Calculated properties

- N5Ti4 (C2/m): r2SCAN calculated VBM–CBM gap 0.00 eV
- As2BHf3Mn3 (P-62m): r2SCAN crystallographic density Dx 10.50 g/cc, atomization energy per atom 5.21 eV per atom, D(EF) 0.271 per eV per atom
- C2N10Na2Th5 (P-3m1): r2SCAN net magnetic moment μ 0.00 Bohr magnetons per atom
- Mo2O11P2 (P2_1/m), (0 0 1) surface: r2SCAN+rVV10 ionization potential (semilocal DFT) 8.88 eV, semilocal EA 6.37 eV
- H2La (P6_3mc): r2SCAN+rVV10 V/N 14.7 Å^3/atom [experiment: H2La (Fm-3m): volume 15.17 Å³/atom (diffraction)]
- InNi6Te2 (I4mm): r2SCAN+rVV10 net magnetic moment μ 0.00 Bohr magnetons per atom
- GaAs:Be ([Be] = 10^18.33 cm⁻³, growth temperature 500 °C, anion share 0.5): HSE (33% exact exchange) defect energies in mass action (remark: an upper limit) base-10 logarithm of the compensating charge per cubic centimeter 12
- CaCdN (P4/nmm): r2SCAN+rVV10 V/N 17.3 Å^3/atom
- CdCl2 (R-3m): r2SCAN+D4 enthalpy of formation -1.42 eV per atom [experiment: formation enthalpy -391 kJ/mol (298 K)]
- CdCl4Li2 (Pbam): r2SCAN+rVV10 calculated minimum vertical gap between the valence and conduction bands 4.69 eV
- Rh2Th (P6_3/mmc), (11-20) surface: r2SCAN surface formation energy 1.39 J/m^2
- BBrO3Pb2 (P321): r2SCAN+rVV10, averaged at 300 K average hole effective mass 1.26 m_e